Computed values

Experimentally, Al2S3 (wurtzite) has a band gap of 4.1 eV (298 K). Within LAK, Al2S3 (C2/m) is found to have a computed band gap of 2.30 eV.

Mg3ZnSi2O8 (R-3m) was studied in SevenNet-l3i5 (machine-learned potential), where its shear modulus (VRH average) equals 96.79 GPa, its Hill-averaged Young's modulus equals 242.8 GPa, its elastic stiffness constant C11 equals 299.3 GPa, its elastic stiffness constant C12 equals 107.5 GPa, its elastic stiffness constant C13 equals 90.70 GPa and its elastic stiffness constant C33 equals 307.6 GPa.

Zr2Se (P-3m1) was studied in GFN1-xTB (tight binding), where its lowest optical-branch frequency at the BZ center (negative for an imaginary mode) equals 58.14 cm^-1.

Within PET-MAD-S 1.6 (machine-learned potential), CsAgSnCl6 (P312) is found to have a lowest optical-branch frequency at the BZ center (negative for an imaginary mode) of 17.38 cm^-1.

Within PET-OMat-S (machine-learned potential), Ga4N3Sb (Pm) is found to have a V/N of 16.6 Å^3/atom.

When Si0.5Ge0.5 (alloy, amorphous) is measured, the optical gap is 1.43 eV (film, hydrogenated a-Si,Ge:H, about 50 at.% Ge, magnetron sputtered, Tauc plot). SiGe (Imm2) (biaxial ε_∥ = -1.6%, (001) plane) was studied in evGW0@r2SCAN, where its computed band gap equals 0.44 eV.

Within DFT-PBEsol, Cu3Si (P63/mmc) is found to have an average DOS within approximately ±0.2 eV of the Fermi level of 0.268 states/eV per atom.

When CrO2 (P42/mnm) is measured, the volume is 9.50 Å³/atom (diffraction). Within DFT-PBEsol, rutile CrO2 (P42/mnm) (remark: not the ground state) is found to have a V/N of 9.3 Å^3/atom.

Cu3SbTe4 (C2/m) was studied in DFT-r2SCAN, where its V/N equals 23.9 Å^3/atom.

BaCa2C3N6 (C2/m) was studied in DFT-HSE06, where its computed band gap equals 4.55 eV.

Within DFT-r2SCAN, Pb6S5 (C2/m) (+1% biaxial strain in the (001) plane) is found to have a maximum first-shell bond length around sulfur of 3.007 Å and a strain component in the direction normal to (001) of -1.245 %.

Experimentally, unstrained Mg3V2O8 (Cmce) has an optical gap of 3.85 eV (fundamental absorption boundary, optical absorption). Within DD-RSH-CAM, Mg3V2O8 (Cmce) (biaxial ε_∥ = +0.5%, (001) plane) is found to have a computed direct gap E_g,dir of 6.983 eV.

Within DFT-HSE06, HgMgZnS3 (Cm) is found to have a V/N of 22.8 Å^3/atom.

Sr2CuZn (Amm2) was studied in DFT-PBEsol, where its average DOS within approximately ±0.2 eV of the Fermi level equals 0.609 states/eV per atom, its mean Fermi velocity ⟨v_F⟩ equals 4.483 10⁵ m/s, its shear modulus (VRH average) equals 13.46 GPa, its Hill-averaged Young's modulus equals 34.75 GPa, its isotropically averaged Drude plasma energy equals 3.995 eV and its ρ_0λ averaged over transport directions equals 17.49 10⁻¹⁶ Ω m².

K5AuI2Br2 (Cm) was studied in BLYP (remark: doubtful), where its m_e* equals 0.93 m_e.

Within DFT-HSE06, Y2PtCu (P4/mmm) is found to have an E_form of -0.82 eV atom⁻¹.

InGa2N2As (Imm2) (+1.5% (001) biaxial strain, out-of-plane dimension fixed) was studied in r2SCAN+D4, where its average DOS within approximately ±0.2 eV of the Fermi level equals 0.105 states/eV per atom.

Within PET-OMAD-S (machine-learned potential), Cd2Hg3S3Se2 (Imm2) is found to have a V/N of 26.4 Å^3/atom.

Within DFT-HSE06, BaScZn2Ge2 (P-3m1) is found to have an average DOS within approximately ±0.2 eV of the Fermi level of 0.469 states/eV per atom.

Cd3Zn3S2Te4 (Cm) (biaxial ε_∥ = +1.5%, (001) plane) was studied in DFT-r2SCAN, where its lowest optical-branch frequency at the BZ center (negative for an imaginary mode) equals 25.59 cm^-1.

When ZnY (Pm-3m) is measured, the volume is 22.56 Å³/atom (diffraction). B2 ZnY (Pm-3m) was studied in DFT-PBEsol, where its V/N equals 21.8 Å^3/atom.

Within DFT-r2SCAN, Ni4InSb (C2/m) is found to have a mean distance d_avg of the 12 nearest atoms from the In site of 2.729 Å.

As measured, unstrained PbO2 (P42/mnm) has a volume of 13.87 Å³/atom (diffraction). beta-PbO2 (P42/mnm) (+1.5% uniaxial strain along [100]) was studied in MACE-MPA-0 (machine-learned potential), where its V/N equals 14.9 Å^3/atom.

K2CrH5 (P4/mmm) was studied in DFT-HSE06 (remark: not the ground state), where its V/N equals 16.2 Å^3/atom.